DFT results

With MS2, we obtain for ordered In0.75Sc0.25N [Pc] a calculated band gap of 0.82 eV.

With GGA-PBEsol, we obtain for Rh2AgCu3 [Pm] a DOS within ~0.2 eV of EF of 0.812 states/eV per atom.

With r²SCAN, we obtain for In3Al2N5 [R3m] a directionally averaged hole effective mass (harmonic mean) of 0.364 m0.

With GGA-PBE, we obtain for Cr2TeO6 [P42/mnm] (under biaxial strain of +1.5% in the (001) plane) (remark: not the ground state) an average volume per atom of 11.0 Å3/atom. Experimentally, unstrained Cr2TeO6 (P42/mnm) has a volume of 10.35 Å³/atom (diffraction).

Calculations on Cd2SSe [P3m1] (+3% biaxial strain in the (11-20) plane) with GGA-PBE (remark: without LO-TO splitting) yield a highest optical phonon frequency at Γ of 232 1/cm.

With GGA-PBE, we obtain for a free-standing 2D crystal of GeSb2SeTe3 (remark: doubtful) an electron affinity of 4.17 eV.

Calculations on Si3Sb4 [P63] with GGA-PBEsol yield an average volume per atom of 31.4 Å3/atom.

With GGA-PBEsol, we obtain for ordered Ba0.5Sr0.5ZrO3 [Fm-3m] (remark: doubtful) a directionally averaged hole effective mass (harmonic mean) of 1.224 m0.

Calculations on ordered Na0.5Li0.5Cl0.5I0.5 [P4/mmm] with revPBE yield a calculated band gap of 4.35 eV.

With PET-OMAD-S (machine-learned potential), we obtain for ordered Sc0.25In0.5Al0.25N [Cmmm] a ΔEf of -0.65 eV/atom.

Calculations on double perovskite Ba2CaIrO6 with GGA-PBEsol (remark: not the ground state) yield an average volume per atom of 14.6 Å3/atom. Experimentally, Ba2CaIrO6 (Fm-3m) has a volume of 14.63 Å³/atom (298 K, diffraction).

With rev-vdW-DF2, we obtain for Si8C7Ge [P3m1] a DOS within ~0.4 eV of EF of 0.109 states/eV per atom.

Calculations on sodium metaantimonate [Cmcm] with r²SCAN yield a total energy with respect to the Pnma structure of 12.47 meV per atom.

With PBE0@PBE, we obtain for a free-standing 2D crystal of Sb2STe2 a calculated band gap of 1.79 eV.

With LDA, we obtain for ZrGeTe [P4/nmm] (+1.2% uniaxial strain along [001]) (remark: without LO-TO splitting) a highest optical phonon frequency at Γ of 239 1/cm.

Calculations on lead hafnium titanium oxide (Pb3HfTi2O9) [Pm] with MACE-MPA-0 (machine-learned potential) yield a ΔEf of -2.55 eV/atom.